First-principles data

compound & symmetry & system & measured & theory & remark & lattice thermal conductivity κ$_L$ along c at 300 K [W/(m K)] \\
\hline
In$_2$Al$_2$AsBi$_3$ & R3m & - & - & PBEsol & doubtful; metallic, and in good metals electrons carry most of the heat; the lattice part leaves out scattering by electrons, so may be too high & 1.645 \\
hexagonal BN & - & +1.5% strain applied along the [1$\bar{1}$00] axis & unstrained BN (P63/mmc): thermal conductivity 3.3 W/(m K) (along c, 295 K, thermoreflectance) & rVV10 & doubtful & 7.645 \\
1T-HfS2 & P-3m1 & +1.5% shear strain between [1-100] and [11-20] & - & rVV10 & doubtful & 3.156 \\
Mg$_3$BN$_3$ & P6$_3$/m & - & - & PBEsol & doubtful & 13.46 \\
In2Al3As4Bi & R3m & - & - & r²SCAN & doubtful: two programs disagree under PBEsol & 6.234 \\
Ge$_5$SnN$_8$ & R$\bar{3}$m & - & - & PBEsol & doubtful & 32.88 \\
1T-SnSe$_2$ & P$\bar{3}$m1 & at a pressure of 1 GPa & SnSe2 (P-3m1) at ambient pressure: thermal conductivity 0.9 W/(m K) (single crystal, along c, 300 K, laser flash) & r²SCAN+D3(BJ) & doubtful & 1.995 \\
Mg$_3$Cd$_5$S$_8$ & R3m & - & - & PBEsol & doubtful & 6.113 \\